Simulation summary

Task: estimate the HSE06+D3 result for C15 LuAl2.
Answer: volume per atom 18 A^3/atom

Q: What does revTPSS give for Cr5Ge3 in I4/mcm, no. 140?
A: The spin magnetic moment μ_S on the chromium atom is 1.81 Bohr magnetons.

As measured, Pd2Si (P-62m) has a = 6.49, c = 3.43 Å (C22).
Task: estimate the DFT-HSE06 result for hexagonal palladium silicide.
Answer: lattice constant a 6.439 Å and c-axis length 3.503 Å

Task: estimate the DFT-PBE result for BaFe12O19 in P63/mmc (remark: the same as without the splitting, since it is a metal in PBE).
Answer: highest zone-centre mode frequency (LO/TO splitting included) 590 1/cm

Task: estimate the G0W0@PBE result for terbium indate in P6_3cm, no. 185 (single point on the r2SCAN geometry) (remark: 4f levels left out).
Answer: calculated smallest direct gap 3.96 eV

Experiment gives NaI (Fm-3m) a shear modulus of 8.59 GPa, a Young's modulus of 22 GPa, a Poisson's ratio of 0.28, a C11 of 30.25 GPa and a C12 of 8.9 GPa (NaCl type, single crystal, 298 K).
Task: estimate the revTPSS result for rock salt sodium iodide.
Answer: aggregate shear modulus 9.09 GPa, Young's modulus (isotropic average) 22.7 GPa, orientation-averaged Poisson's ratio 0.248, elastic stiffness constant C11 32.4 GPa, elastic stiffness constant C12 6.4 GPa and elastic stiffness constant C13 6.4 GPa

Q: What does DFT-HSE06 give for diaspore (aluminium oxyhydroxide) in Pnma, no. 62?
A: The calculated smallest direct gap is 7.67 eV.

Measurements on PbMoO4 (I41/a) find a = 5.41, c = 12.08 Å.
Q: What does B3LYP give for wulfenite (lead(II) molybdate)?
A: The lattice constant a is 5.528 Å and the c-axis length is 12.332 Å.

Q: What does rev-vdW-DF2 give for cerium tetraboride in P4/mbm, no. 127?
A: The spin magnetic moment μ_S on the cerium atom is 0.00 Bohr magnetons.

Measurements on AgI (F-43m) find a refractive index of 2.22 (sphalerite, at 589 nm). Measurements on AgI (iodyrite, P63mc) find a size of the birefringence of 0.01 (single crystal, at 589 nm).
Q: What does r²SCAN with spin-orbit coupling, by independent particles and with the shift to HSE06's gap, at 589 nm give for AgI in F-43m (on the r2SCAN+rVV10 structure)?
A: The refraction index is 2.30 and the birefringence magnitude is 0.000.

Measurements on Gd (P63/mmc) find a shear modulus of 22.3 GPa (low reliability), a Young's modulus of 56.2 GPa, a Poisson's ratio of 0.259 (α, 298 K), a C11 of 67.8 GPa (hexagonal, single crystal, 298 K), a C12 of 25.6 GPa (single crystal) and a C13 of 21 GPa (295 K, measured values compiled by Hearmon).
Q: What does PBE0 give for hcp gadolinium metal?
A: The aggregate shear modulus is 30.0 GPa, the Young's modulus (isotropic average) is 71.9 GPa, the orientation-averaged Poisson's ratio is 0.197, the elastic stiffness constant C11 is 82.9 GPa, the elastic stiffness constant C12 is 24.3 GPa and the elastic stiffness constant C13 is 13.3 GPa.

Experimentally, FeO (Fm-3m) has a volume of 10.12 Å³/atom (298 K, diffraction).
Q: What does rVV10 give for ferrous oxide in Fm-3m, no. 225?
A: The volume per atom is 10 A^3/atom.

In experiments on MgSiO3 (enstatite, Pbca), the band gap is 8.8 eV (300 K, normal-incidence specular reflectance).
Task: estimate the RPBE result for akimotoite (magnesium metasilicate).
Answer: calculated smallest direct gap 5.77 eV

When K2Cd(CN)4 (Fd-3m) is measured, a = 12.87 Å (H1_1 (spinel type), diffraction).
Task: estimate the HSE06+D3 result for cyanospinel potassium tetracyanocadmate.
Answer: lattice constant a 12.782 Å

Task: estimate the HSE06, corrected for spin-orbit coupling result for Cs2CdSn3Se8 in P2_12_12_1, no. 19.
Answer: enthalpy of formation -0.8 eV/atom

Measurements on MnF2 (P42/mnm) find a formation enthalpy of -190 kcal/mol (298 K).
Task: estimate the revPBE result for rutile manganese difluoride in P4_2/mnm, no. 136.
Answer: enthalpy of formation -2.3 eV/atom